Simulation summary

PET-OMat-S (machine-learned potential) run on ordered Mg₀.₇₅Zn₀.₂₅O in P4̄3m, No. 215 finished: Hill shear modulus = 48.73 GPa, Young's modulus (Voigt–Reuss–Hill average) = 128.3 GPa, mixing energy relative to ZnO and MgO in the F4̄3m structure = -9.306 meV per atom
PBEsol run on BaSrNF in R3m finished: Hill shear modulus = 23.60 GPa, Young's modulus (Voigt–Reuss–Hill average) = 61.99 GPa, c11 = 109.3 GPa, c12 = 36.88 GPa, c13 = 34.15 GPa
PET-OMat-S+D3(BJ) (machine-learned potential) run on PbSnK₈I₁₂ in P2/m, No. 10 finished: Hill shear modulus = 6.63 GPa, Young's modulus (Voigt–Reuss–Hill average) = 17.04 GPa, Γ-point frequency of the computational cell's topmost phonon branch = 140.9 cm⁻¹, mixing energy relative to K₄PbI₆ and K₄SnI₆ in the Pbam structure = 0.030 meV per atom, ν_H = 0.286, polycrystalline longitudinal sound velocity = 2.336 km/s
PBE+D3(BJ) run on MgCdI4 in C2/m finished: Hill shear modulus = 9.57 GPa, Young's modulus (Voigt–Reuss–Hill average) = 24.30 GPa, ν_H = 0.270
PET-MAD-S 1.6 (machine-learned potential) run on beta-tungsten carbide finished: Hill shear modulus = 125.2 GPa, Young's modulus (Voigt–Reuss–Hill average) = 334.1 GPa, c11 = 726.1 GPa, c12 = 143.2 GPa, c44 = 65.21 GPa [observed: WC (P-6m2): shear modulus = 304 GPa (polycrystal, ultrasonic velocities to 14 GPa); WC (hexagonal, P-6m2): Young's modulus = 720 GPa]
PET-OMAD-S+D3(BJ) (machine-learned potential) run on Zn₂CdCaBr₈ in P1̄, No. 2 finished: Hill shear modulus = 12.77 GPa, Young's modulus (Voigt–Reuss–Hill average) = 32.88 GPa, Γ-point frequency of the computational cell's topmost phonon branch = 241.7 cm⁻¹, mixing energy relative to CdZnBr₄ and CaZnBr₄ in the C2/m structure = 1.189 meV per atom, ν_H = 0.288
PET-MAD-S 1.6 (machine-learned potential) run on MoHfP₂ in Imm2, No. 44 finished: Hill shear modulus = 102.6 GPa, Young's modulus (Voigt–Reuss–Hill average) = 252.3 GPa, ν_H = 0.230, polycrystalline longitudinal sound velocity = 5.787 km/s, shear sound speed (polycrystalline) = 3.428 km/s, Debye temperature from elastic wave velocities = 448.6 K
MACE-MPA-0 (machine-learned potential) run on SnSi₂CGe₂ in Imm2, No. 44 (remark: doubtful: it relaxed to a cell whose proportions differ from the given one's by over 8%) finished: Hill shear modulus = 24.61 GPa, Young's modulus (Voigt–Reuss–Hill average) = 66.86 GPa
PET-MAD-S 1.6 (machine-learned potential) run on Pb₃S₂Se in C2/m, No. 12 finished: Hill shear modulus = 25.56 GPa, Young's modulus (Voigt–Reuss–Hill average) = 66.10 GPa, ν_H = 0.293, polycrystalline longitudinal sound velocity = 3.378 km/s, shear sound speed (polycrystalline) = 1.828 km/s, Debye temperature from elastic wave velocities = 200.8 K
PET-OMAD-S (machine-learned potential) run on InAl₅P₃As₃ in Pm, No. 6 finished: Hill shear modulus = 35.85 GPa, Young's modulus (Voigt–Reuss–Hill average) = 92.20 GPa, Γ-point frequency of the computational cell's topmost phonon branch = 427.0 cm⁻¹, mixing energy relative to In₂PAs and Al₂PAs in the Pm structure = 11.84 meV per atom, ν_H = 0.286, H_V (empirical estimate) = 5.413 GPa
MACE-MPA-0 (machine-learned potential) run on BaCu2B2O6 in I4/mcm (remark: not the ground state) finished: Hill shear modulus = 22.25 GPa, Young's modulus (Voigt–Reuss–Hill average) = 58.89 GPa, c11 = 192.6 GPa, c12 = 87.29 GPa, c13 = 17.49 GPa, c33 = 40.43 GPa
rigid-ion Morse (force field) run on Zn₅MgO₆ in P31m, No. 157 finished: Hill shear modulus = 37.52 GPa, Young's modulus (Voigt–Reuss–Hill average) = 103.6 GPa, c11 = 205.3 GPa, c12 = 135.4 GPa, c13 = 117.5 GPa, c33 = 167.3 GPa
PET-OMAD-S (machine-learned potential) run on Y6GaB2Pb in P4/mmm finished: Hill shear modulus = 44.63 GPa, Young's modulus (Voigt–Reuss–Hill average) = 108.0 GPa, c11 = 129.2 GPa, c12 = 28.13 GPa, c13 = 28.19 GPa, c33 = 129.9 GPa
PBE+D3(BJ) run on MoWSe₂S₂ in P3m1, No. 156 finished: Hill shear modulus = 46.04 GPa, Young's modulus (Voigt–Reuss–Hill average) = 110.4 GPa, mixing energy relative to WMoSe₄ and WMoS₄ in the P6̄m2 structure = 4.854 meV per atom, ν_H = 0.199
MACE-MPA-0 (machine-learned potential) run on Ir2RhAl3 in P-3m1 finished: Hill shear modulus = 107.3 GPa, Young's modulus (Voigt–Reuss–Hill average) = 280.2 GPa, Γ-point frequency of the computational cell's topmost phonon branch = 309.6 cm⁻¹, mixing energy relative to IrAl and RhAl in the Pm3̄m structure = -1.710 meV per atom, ν_H = 0.305, polycrystalline longitudinal sound velocity = 5.758 km/s
PET-OMat-S+D3(BJ) (machine-learned potential) run on GaIn₂Sc₆N₉ in P3̄1m, No. 162 finished: Hill shear modulus = 118.9 GPa, Young's modulus (Voigt–Reuss–Hill average) = 297.1 GPa, Γ-point frequency of the computational cell's topmost phonon branch = 635.4 cm⁻¹, mixing energy relative to Sc₂GaN₃ and Sc₂InN₃ in the P3̄m1 structure = 10.67 meV per atom, ν_H = 0.250, polycrystalline longitudinal sound velocity = 7.953 km/s
PBE run on ZrYbSi₂ in Amm2, No. 38 finished: Hill shear modulus = 62.31 GPa, Young's modulus (Voigt–Reuss–Hill average) = 152.3 GPa, ν_H = 0.222, polycrystalline longitudinal sound velocity = 5.108 km/s, shear sound speed (polycrystalline) = 3.053 km/s, Debye temperature from elastic wave velocities = 371.2 K
PET-OMAD-S (machine-learned potential) run on Cu₂RhZr₃ in Cmmm, No. 65 finished: Hill shear modulus = 25.01 GPa, Young's modulus (Voigt–Reuss–Hill average) = 70.47 GPa
revPBE+D3(BJ) run on Se in C2 finished: Hill shear modulus = 26.24 GPa, Young's modulus (Voigt–Reuss–Hill average) = 62.95 GPa, ν_H = 0.200 [observed: Se (amorphous): Young's modulus = 10 GPa, Poisson's ratio = 0.315 (ultrasonic sound velocity); Se (trigonal gray, P3121): shear modulus = 6.6 GPa (polycrystal)]
GFN1-xTB (tight binding) run on ordered Sn₀.₅Ge₀.₂Si₀.₃ in R3m, No. 160 finished: Hill shear modulus = 16.03 GPa, Young's modulus (Voigt–Reuss–Hill average) = 43.06 GPa, c11 = 58.67 GPa, c12 = 30.55 GPa, c13 = 37.20 GPa, c33 = 100.3 GPa
optB88-vdW run on Ge2SSe in Pmn21 finished: Hill shear modulus = 17.08 GPa, Young's modulus (Voigt–Reuss–Hill average) = 42.58 GPa, ν_H = 0.246
Tersoff (force field) run on ordered Si₀.₂₅Ge₀.₇₅ in P4̄m2, No. 115 finished: Hill shear modulus = 57.42 GPa, Young's modulus (Voigt–Reuss–Hill average) = 139.3 GPa, mixing energy relative to Ge and Si in the Fd3̄m structure = 6.123 meV per atom, ν_H = 0.213, polycrystalline longitudinal sound velocity = 5.816 km/s, shear sound speed (polycrystalline) = 3.512 km/s
PET-MAD-S 1.6+D3(BJ) (machine-learned potential) run on ordered Bi₂Te₀.₅Se₂.₅ in R3m, No. 160 finished: Hill shear modulus = 18.91 GPa, Young's modulus (Voigt–Reuss–Hill average) = 48.00 GPa, ν_H = 0.269
SevenNet-l3i5 (machine-learned potential) run on PtIrSi₂ in P2₁/m, No. 11 finished: Hill shear modulus = 34.24 GPa, Young's modulus (Voigt–Reuss–Hill average) = 96.52 GPa
PBEsol run on ordered Sc₀.₈In₀.₂N in I4/mmm, No. 139 finished: Hill shear modulus = 143.6 GPa, Young's modulus (Voigt–Reuss–Hill average) = 349.3 GPa, c11 = 416.1 GPa, c12 = 89.73 GPa, c13 = 116.5 GPa, c33 = 366.8 GPa
PET-MAD-S 1.6 (machine-learned potential) run on vacancy-ordered double perovskite cesium hexaiodoplatinate finished: Hill shear modulus = 6.03 GPa, Young's modulus (Voigt–Reuss–Hill average) = 14.88 GPa, c11 = 15.19 GPa, c12 = 6.40 GPa, c44 = 7.45 GPa, ν_H = 0.234
PET-MAD-S 1.6 (machine-learned potential) run on In₂Cu₃Pd₃ in Pmm2, No. 25 finished: Hill shear modulus = 40.62 GPa, Young's modulus (Voigt–Reuss–Hill average) = 109.9 GPa, ν_H = 0.353
optB88-vdW run on rock salt cadmium selenide finished: Hill shear modulus = 29.41 GPa, Young's modulus (Voigt–Reuss–Hill average) = 76.15 GPa, c11 = 110.5 GPa, c12 = 37.51 GPa, c44 = 25.46 GPa, ν_H = 0.295 [observed: CdSe (P63mc): shear modulus = 15.3 GPa, Young's modulus = 42 GPa, Poisson's ratio = 0.37]
LDA run on Sc3InN4 in Pm-3m finished: Hill shear modulus = 149.4 GPa, Young's modulus (Voigt–Reuss–Hill average) = 364.6 GPa, mixing energy relative to ScN and InN in the Fm3̄m structure = 65.37 meV per atom, ν_H = 0.220, polycrystalline longitudinal sound velocity = 8.626 km/s, shear sound speed (polycrystalline) = 5.166 km/s
PET-OMat-S (machine-learned potential) run on ordered Ta₀.₅Nb₀.₅P in Imm2, No. 44 finished: Hill shear modulus = 111.5 GPa, Young's modulus (Voigt–Reuss–Hill average) = 281.6 GPa
SevenNet-0 (machine-learned potential) run on Ni₄MgCaO₈ in I4̄, No. 82 finished: Hill shear modulus = 20.87 GPa, Young's modulus (Voigt–Reuss–Hill average) = 58.97 GPa, Γ-point frequency of the computational cell's topmost phonon branch = 590.0 cm⁻¹, ν_H = 0.413, polycrystalline longitudinal sound velocity = 5.515 km/s, shear sound speed (polycrystalline) = 2.127 km/s
PET-OMat-S (machine-learned potential) run on Ta₃CrV₂C₆ in P6̄, No. 174 finished: Hill shear modulus = 103.5 GPa, Young's modulus (Voigt–Reuss–Hill average) = 275.0 GPa, c11 = 364.1 GPa, c12 = 238.8 GPa, c13 = 160.3 GPa, c33 = 574.3 GPa